Simulation summary

PET-MAD-S 1.6 (machine-learned potential) run on tetragonal NbSiC (space group P4/nmm, tetragonal) finished: single-crystal elastic constant C44 = 19.85 GPa, polycrystalline Poisson's ratio ν (Hill average) = 0.358
DFT-HSE06 run on tetragonal HfSnO₄ (space group I4₁/amd, tetragonal) finished: calculated band gap = 4.1 eV
PET-OMAD-S (machine-learned potential) run on monoclinic Mg₃Bi₂ (space group C2/m, monoclinic) finished: mean atomic volume = 28 Å³ per atom
MEAM (force field) run on 3C-SiC (space group F-43m), +1% biaxial strain in the (110) plane finished: strain-induced change in total energy = 2.890 meV atom⁻¹, average in-plane normal stress (+ tensile, − compressive) = 4.439 GPa
DFT-PBEsol run on trigonal BaMg₂Sb₂ (space group P3̄m1, trigonal) finished: lattice parameter a = 4.762 Å, length of lattice vector c = 8.058 Å, theoretical density = 4.506 g/cc, ⟨dNN⟩ = 3.008 Å, d_min(Sb–first shell) = 2.890 Å, longest Sb–X distance (X = first-shell neighbor) = 2.901 Å; vs measured: a = 4.77, c = 8.1 Å (diffraction), density = 4.47 g/cm³ (Al2CaSi2 type, X-ray density)
DFT-PBEsol run on tetragonal GaAl₂P₃ (space group I4̄m2, tetragonal), +0.8% uniaxial strain along [001] (remark: without LO-TO splitting) finished: highest phonon wavenumber at q = 0 (without LO–TO splitting) = 448 1/cm
BLYP+D3 run on tetragonal GaAl₂P₂As (space group I4̄m2, tetragonal) finished: single-crystal elastic constant C13 = 51.27 GPa, single-crystal elastic constant C33 = 116.3 GPa, single-crystal elastic constant C44 = 61.67 GPa, polycrystalline Poisson's ratio ν (Hill average) = 0.231, Vickers hardness (empirical model) = 7.171 GPa, vL (polycrystal) = 6.462 km s⁻¹
GW (G0W0@PBE) run on T2-MgAl₂C₂, -3% uniaxial strain along [11-20] finished: calculated band gap = 2.4 eV
HSE06@PBE run on rhombohedral ordered Hg₀.₅Mg₀.₅S (space group R3m, rhombohedral) finished: calculated band gap = 1.7 eV
DFT-PBEsol run on InGaN2 (space group P-4m2), -1% biaxial strain in the (110) plane finished: bulk elastic modulus = 164 GPa
DFT-PBEsol run on rhombohedral TeSe₃ (space group R3̄c, rhombohedral) finished: mean atomic volume = 24 Å³ per atom
DFT-PBE run on cubic Li₃AgBr₄ (space group Pm3̄m, cubic) finished: electron band mass = 0.26 mₑ